Simulation summary

At the r2SCAN level, NiRh3Cd2 (space group R-3m) shows a V/N of 15.5 Å3/atom. According to PBEsol, TiTa3Nb2 (space group Cmmm) has a formation energy per atom of 0.03 eV per atom. At the r2SCAN+rVV10 level, Ba2GeSb4S10 (space group P42/mbc) shows a net magnetization of 0.00 Bohr magnetons per atom. According to r2SCAN, orthorhombic Sr₃Ni₇N₄ (space group Immm, #71) has a net magnetization of 0.00 Bohr magnetons per atom. At the HSE06 level, rhombohedral ZnTiF₆ (space group R3̄, #148) shows a calculated direct gap Eg^dir of 6.60 eV. According to DD-RSH-CAM with spin-orbit coupling, CdZn2Te3 (space group Cc) has a calculated VBM–CBM gap of 2.16 eV. According to the study of adsorption in HSE06 (starting from r2SCAN's structures), a (121)-oriented orthorhombic BaNi₂P₄ surface (space group Immm, #71) has a ΔE_ads(COOH) at the HSE06 level of -0.65 eV, a HSE06-calculated ΔΔE_ads(COOH − HCOO) of 0.683 eV and a ΔE_ads(HCOO) at the HSE06 level of -1.34 eV. According to r2SCAN, Ti4BC3 (space group Pm-3m) has a V/N of 10.4 Å3/atom. At the r2SCAN level, Ruddlesden-Popper Ba2ZrO4 (space group I4/mmm) shows an ε_STH − ε_VBM of 1.52 eV and a stabilisation energy of the self-trapped hole relative to the delocalised hole of 0.50 eV. At the r2SCAN+rVV10 level, tetragonal Zn₅TeSe₄ (space group I4̄m2, #119) shows a compression modulus of 64 GPa. At the r2SCAN level, cubic MnIr₂Zn (space group Fm3̄m, #225) shows a mean energy for a set of vacant lattice sites of 1.47 eV. At the optB86b-vdW level, orthorhombic SiTe (space group Cmcm, #63) shows a net magnetization of 0.00 Bohr magnetons per atom. According to r2SCAN, tetragonal Fe₆CoGe (space group P4/mmm, #123) has a formation energy per atom of -0.07 eV per atom. According to r2SCAN, Ta3Si2 (space group P4/mbm) has a formation energy per atom of -0.60 eV per atom. At the G0W0@r2SCAN (with r2SCAN's spin-orbit coupling added) level, orthorhombic BaCdS₂ (space group Pnma, #62) shows a calculated lowest direct G₀W₀ quasiparticle gap including SOC of 3.17 eV and a smallest vertical gap minus band gap by single-shot GW including spin-orbit effects of 0.00 eV. According to r2SCAN, tetragonal Ru₄Rh₅ (space group I4/mmm, #139) has a compression modulus of 303 GPa. At the r2SCAN+rVV10 level, orthorhombic Mn₃Zn₅ (space group Cmmm, #65) (remark: the magnetic order is undecided) shows a maximum on-site magnetic moment of 3.70 μ_B, a μ_0M_s of 0.39 T, a magnitude of the spin polarisation P at the Fermi energy of 12 % and a min(E_non-FM) − EFM of -7 meV per magnetic atom. At the r2SCAN level, Liᵢ in zircon-type ZrSiO₄ shows a Li–host binding energy for a single guest atom of -1.20 eV, a voltage on addition of one Li atom of -1.20 V, a relaxation volume of one Li interstitial of 8.4 Å3 and a net spin moment change of the simulation cell after inserting one lithium atom of 0.99 μ_B. At the a search for surface states (r2SCAN+rVV10) level, SbSiTe3 (space group R-3) shows a calculated in-gap extent of unoccupied surface states below the bulk CBM of 0.00 eV, a calculated extent of occupied surface states into the band gap of 0.00 eV and a calculated energy range of the band gap covered by surface states of 0.00 eV. According to r2SCAN+rVV10, MgGa(HPO4)(PO4)·2H2O (space group P21) has a net magnetization of 0.00 Bohr magnetons per atom. According to r2SCAN, durangite (NaAl(AsO₄)F) has a formation energy per atom of -2.45 eV per atom. According to HSE06, orthorhombic MgZn₂S₃ (space group Cmc2₁, #36) has a calculated VBM–CBM gap of 3.84 eV. According to r2SCAN+U+rVV10, YCrO3 (space group Pnma) has a compression modulus of 211 GPa. As measured, it has a bulk modulus of 208.4 GPa. At the r2SCAN+rVV10 level, neutral v_S in orthorhombic Ba₂CdS₃ (space group Pnma, #62) shows a vacancy-induced change in total magnetic moment of 0.00 μ_B. According to HSE06, hexagonal GaAlTe₂ (space group P6̄m2, #187) has a V/N of 33.6 Å3/atom. According to r2SCAN, hexagonal NaAgBi (space group P6̄m2, #187) has a G of 17 GPa and an elastic modulus (E) of 45 GPa. According to r2SCAN, rhombohedral RaZn(CO₃)₂ (space group R3̄, #148) has a G of 26 GPa and an elastic modulus (E) of 69 GPa. According to r2SCAN, Ru2Ir (space group Cmcm) has a compression modulus of 355 GPa. Experimentally, Ru2Ir (alloy, P63/mmc) has a bulk modulus of 316 GPa (X-ray diffraction in a diamond anvil cell). According to r2SCAN, a (001)-oriented tetragonal Fe₅Al₆ surface (space group I4/mmm, #139) has a workfunction of 3.44 eV. According to r2SCAN, orthorhombic Ni₅Al₆ (space group Immm, #71) has a formation energy per atom of -0.64 eV per atom. At the HSE06 level, tetragonal LiErTe₂ (space group P4̄2₁m, #113) (remark: 4f levels left out) shows a calculated VBM–CBM gap of 1.60 eV. At the the study of adsorption in HSE06+D4 (starting from r2SCAN+rVV10's structures) level, a (001)-oriented tetragonal Tm₁₀S₁₉ surface (space group P4₂/n, #86) shows a ΔE_ads of O (HSE06-D4) of 0.88 eV, a ΔE_ads of S (HSE06-D4) of 0.10 eV and a ΔE_O* − ΔE_S* at the HSE06-D4 level of 0.778 eV.